Simulation summary

PBEsol predicts that orthorhombic Ga₆AlNSb₆ [Imm2, #44] has a volume of 25.2 Å3/atom. PBEsol predicts that cubic Ba₂InNbO₆ [Fm3̄m, #225] has a volume of 14.1 Å3/atom. In experiments on unstrained Fe3Ga (Fm-3m), the ordered moment is 1.5 μB (for Fe, 298 K, site A). r2SCAN gives D019 Fe₃Ga (+2% axial strain in the [0001] direction) a density of electronic states g(E) within roughly 0.2 eV on either side of the Fermi level of 0.481 states/eV per atom, a near-EF spin polarization of -32.67 % and a maximum atom-resolved spin moment of 2.532 μ_B. PET-OMat-S (machine-learned potential) gives tetragonal V₂PtNi₃ [P4/mmm, #123] a lowest zone-center optical phonon frequency (negative if imaginary) of 82.42 cm-1. r2SCAN predicts that BeGeN2 [I-42d] has a bulk modulus B0 of 207 GPa. PET-OMat-S+D3(BJ) (machine-learned potential) predicts that Ba2ULi2S5 [C2/m] has a lowest zone-center optical phonon frequency (negative if imaginary) of 57.64 cm-1. HSE06 predicts that tetragonal Ba₂CdSe₂F₂ [P4̄m2, #115] ([100]–[001] shear strain: +3.6%) has a calculated smallest valence-to-conduction band gap at the same k-point of 2.892 eV, a median energy of optical transitions of 6.698 eV, a strain-induced change in total energy of 2.980 meV atom⁻¹ and a shear stress of 1.055 GPa. HSE06+D3 predicts that Be2F3I [Cm] (+1.5% uniaxial strain along [010], other dimensions held) has a calculated energy gap of 6.02 eV. WC predicts that tetragonal MgNi₂Al [P4/mmm, #123] has a calculated energy gap of 0.00 eV. HSE06 gives Sc2InS [R-3m] (-3% uniaxial strain along [1-100]) a volume of 20.5 Å3/atom. LDA gives monoclinic Ge₂H₁₂B₂N₂ [P2₁/c, #14] (at 2 GPa) a calculated smallest valence-to-conduction band gap at the same k-point of 3.449 eV. LDA gives tetragonal Sc₅Co₄In [P4/mmm, #123] a density of electronic states g(E) within roughly 0.2 eV on either side of the Fermi level of 0.510 states/eV per atom and a maximum atom-resolved spin moment of 0.000 μ_B. HSE06 gives rhombohedral MgZn₄Se₂Te₃ [R3m, #160] a lattice parameter a of 4.251 Å, a lattice constant c of 52.49 Å, a theoretical density of 5.011 g cm⁻³ and an average nearest-neighbor distance of 2.569 Å. DD-PBE0 predicts that tetragonal LuNbO₄ [I4₁/amd, #141] has a calculated energy gap of 6.42 eV. HISS+SOC predicts that tetragonal Hf₃GeO₈ [I4̄2m, #121] (keeping the Hf₃SiO₈ lattice) has a bulk modulus B0 of 266 GPa. MACE-MPA-0+D3(BJ) (machine-learned potential) predicts that trigonal AlInSi₂O₆ [P312, #149] (remark: doubtful: the cell is unstable against strain in DFT) has a bulk modulus B0 of 49 GPa. HSE06 predicts that tetragonal SnSi₃ [P4̄m2, #115] has a calculated energy gap of 0.63 eV. PBEsol predicts that tetragonal Cu₂CdHfSe₄ [I4̄2m, #121] (-0.5% axial strain in the [001] direction) has a strain-induced change in total energy of 0.086 meV atom⁻¹ and a longitudinal stress in uniaxial tension (+) or compression (−) of -0.164 GPa. PBEsol gives orthorhombic MgSc₅Mn₃Ni₃ [Imm2, #44] a lattice parameter a of 4.511 Å, a b-axis lattice constant of 13.52 Å, a lattice constant c of 6.145 Å, a theoretical density of 5.230 g cm⁻³ and an average nearest-neighbor distance of 2.683 Å. HSE06+D3 predicts that monoclinic Bi₃SbSe₂Te₄ [Pm, #6] ((010) biaxial strain, ε = +2%) has a calculated smallest valence-to-conduction band gap at the same k-point of 0.706 eV. When LaMnGe (P4/nmm) is measured, the ordered moment is 2.41 μB (for Mn, 280 K, neutron powder diffraction). r2SCAN predicts that orthorhombic LaMnGe [Pmmn, #59] (up-down-up-down spin configuration) has a maximum atom-resolved spin moment of 3.840 μ_B. optB88-vdW gives rhombohedral TiSnTaS₆ [R3, #146] (remark: doubtful: it includes the strain energy of another functional's geometry) a formation energy of -1.07 eV atom⁻¹. SCAN+rVV10 gives GeH4 [I-43m] a formation energy of 0.11 eV atom⁻¹. sX-LDA gives orthorhombic HfPtO₄ [Cmmm, #65] (initial space group P2/m) a calculated smallest valence-to-conduction band gap at the same k-point of 2.087 eV. r2SCAN gives monoclinic Ag₄CuAl₃ [P2/m, #10] a volume of 15.7 Å3/atom. PBEsol gives trigonal RbMgCrF₆ [P312, #149] a lattice parameter a of 5.225 Å, a lattice constant c of 6.047 Å, a theoretical density of 3.203 g cm⁻³ and an average nearest-neighbor distance of 2.021 Å. HSE06 gives body-centered cubic Sn a density of electronic states g(E) within roughly 0.2 eV on either side of the Fermi level of 0.510 states/eV per atom and a ⟨vF⟩ of 17.00 10⁵ m/s. PBEsol+U predicts that orthorhombic PbZn₂O₃ [Immm, #71] has a hole effective mass (harmonic mean over directions) of 0.612 m_e. HSE06 predicts that rhombohedral ScNi₂TaO₆ [R3, #146] has a lattice parameter a of 5.151 Å, a lattice constant c of 14.13 Å, a theoretical density of 6.742 g cm⁻³ and an average nearest-neighbor distance of 1.994 Å. r2SCAN gives In7Pb5 [Pmm2] (+2.25% biaxial strain in the (001) plane) a volume of 28.9 Å3/atom. PBEsol predicts that Zr8Mo [I4/mmm] has a bulk modulus B0 of 97 GPa. rVV10 gives monoclinic Ta₄ReTe₁₀ [Cm, #8] ((001) biaxial strain, ε = +1%) a volume of 28.0 Å3/atom.